First-principles data

| Formula | Symmetry | System | Method | Computed band gap [eV] | expt. |
|---|---|---|---|---|---|
| PbIBr (lead bromide iodide) | P4/nmm, tetragonal | - | PBE0 | 2.85 | - |
| CdMnTe2 | Cm, monoclinic | - | LDA | 0.88 | CdMnTe2 (alloy, F-43m): band gap = 2.1 eV (293 K, optical absorption edge) |
| zincite (zinc oxide) | - | - | HSE06@PBE | 2.45 | band gap = 3.44 eV |
| CuAgB2C2 | P-3m1 | - | LDA | 0.00 | - |
| SiGe | C2/m, monoclinic | +1.5% biaxial strain in the (100) plane | GLLB-SC | 0.77 | Si0.5Ge0.5 (alloy, amorphous): optical gap = 1.43 eV (film, hydrogenated a-Si,Ge:H, about 50 at.% Ge, magnetron sputtered, Tauc plot) |
| PtNiCu | P3m1, trigonal | - | PBEsol | 0.00 | - |
| Hg5S4Se | I-4m2, tetragonal | - | HSE06 | 0.26 | - |
| Cd7S5Se2 | I-4m2, tetragonal | - | PBEsol | 0.78 | - |